MACE-MPA-0 (machine-learned potential) predicts that V substituting for Ti in TiCuAl4 in P4/nmm (1 in 4) has a substitution energy of 0.5 eV.
LDA predicts that TaNbMoWAs8 in Cm, monoclinic (remark: doubtful: it includes the strain energy of another functional's geometry) has a heat of formation of -0.4 eV atom⁻¹.
PBE0@PBE predicts that the (100) face of SnSiO4 in P-421m, tetragonal (film thickness 9.1 Å) has a calculated energy gap of 4.6 eV.
r2SCAN+SOC gives a neutral Pt antisite on the Ag site in PtAgCu3 in R3m, rhombohedral (35-atom supercell) a DOS near E_F (about ±0.4 eV) of 0.359 states/eV per atom.
r²SCAN predicts that the (11-20) face of Ge2Sn in P-3m1, trigonal (4.2 Å slab, dangling bonds saturated with H) has a CBM depth below vacuum of 3.1 eV.
GGA-PBEsol gives a Cd substitutional on Al in GaAlO3 in P-1, triclinic (1/6 substitution) a total spin moment per cell of 1 Bohr magnetons and a maximum atom-resolved spin moment of 0.113 Bohr magnetons.
HSE06 predicts that Si7Ge in P-43m has a calculated largest energy gap near the Fermi level of 0.999 eV and a calculated energy gap between occupied and unoccupied states of 0.999 eV.
GGA-PBEsol gives spinel-type Fe2AlO4 a heat of formation of -1.8 eV atom⁻¹.
revPBE predicts that the (001) face of rock-salt lutetium bismuthide (film thickness 15.5 Å) (remark: doubtful: it includes the strain energy of another functional's geometry) has an E_surf of 0.4 J/m^2.
GGA-PBE predicts that a Cd substitutional on In (3-fold site) in In2NAs in R3m, rhombohedral ((0001) biaxial strain ε_∥ = -2% (ordered-cell indexing), 7.14% Cd) has an a-axis length of 3.847 angstrom, a lattice constant c of 20.33 angstrom, an average of the 3 shortest interatomic distances from the doping site of 2.396 angstrom and a relative change in mean atomic volume of 0.306 %.
r²SCAN predicts that monoclinic zirconia in P21/c, monoclinic has a calculated energy gap of 4.2 eV. In experiments on ZrO2 (P21/c), the band gap is 5.5 eV.
PBE+D3 gives ZnCdP2O6 in R3, rhombohedral (remark: doubtful) a m_h* (harmonic average over directions) of 5.896 m₀.
r2SCANh predicts that N substituting for O (3-fold site) in NaLiNb2O6 in R3 (1 in 24) has a calculated energy gap between occupied and unoccupied states of 1.913 eV, a total spin moment per cell of 1 Bohr magnetons and a maximum atom-resolved spin moment of 0.631 Bohr magnetons.
r²SCAN gives the (110) face of rock-salt indium nitride in Fm-3m, cubic (film thickness 16.5 Å) an E_surf of 1.8 J/m^2.
GGA-PBEsol predicts that the (100) face of Ga2SeS in Pmn21, orthorhombic (film thickness 5.6 Å) has a nearest-neighbor distance averaged over all atoms of 2.332 angstrom, a film thickness t from the outermost nuclear positions of 4.163 angstrom and a minimum distance between any two atoms of 2.215 angstrom.
r²SCAN gives the (100) face of Ru2Ir in Immm, orthorhombic (film thickness 8.1 Å) an E_surf of 3.2 J/m^2.